Crystal; Space group; System; measured; Functional; Remark; Volume [Å³ per atom]
Hf1 O9 Pb3 Ti2; Cmmm, #65; at 4 GPa; -; PET-MAD-S 1.6 (machine-learned potential); -; 13
N4 Si2 Zr1; Cc, #9; -; -; SevenNet-l3i5 (machine-learned potential); -; 11
anatase TiO2; I41/amd; -2% biaxial strain in the (100) plane; unstrained TiO2 (I41/amd): volume 12.01 Å³/atom (diffraction); DFT (PBEsol); -; 11
copper monofluoride; P63mc, #186; -; -; SevenNet-0 (machine-learned potential); doubtful: it relaxed to a cell whose proportions differ from the given one's by over 8%; 12